Computed values

potassium sodium sulfide KNa2S in P-3m1; r2SCAN; volume per atom: 34 Å³ per atom
Al(SO4)(OH) in C2/c; r²SCAN+rVV10; volume per atom: 9 Å³ per atom
CsTaB2O6 in R-3m; r2SCAN; volume per atom: 19 Å³ per atom; vs measured: CsTaB2O6 (Pmn21): volume = 14.41 Å³/atom (diffraction)
RbAu intermetallic in P63/mmc; r2SCAN; volume per atom: 37 Å³ per atom; vs measured: RbAu (Pm-3m): volume = 34.41 Å³/atom (293 K, diffraction)
MoBa3O3N2 in I4cm; r²SCAN+rVV10; volume per atom: 18 Å³ per atom
cesium rubidium yttrium fluoride Cs2RbYF6 in Fm-3m; r2SCAN; volume per atom: 22 Å³ per atom; vs measured: volume = 22.29 Å³/atom (diffraction)
BaPoO3 in P4/mbm; HSE06; volume per atom: 17 Å³ per atom
rock salt AgF; r2SCAN; volume per atom: 15 Å³ per atom; vs measured: volume = 14.89 Å³/atom (diffraction)